Benchmark for Na2PdC2 (P-3m1)

Lattice constant c. Calculations give 5.253 Å with HSE06, 5.211 Å with PBEsol, 5.244 Å with r2SCAN and 5.175 Å with LDA. Measurements give 5.266 Å (powder diffraction).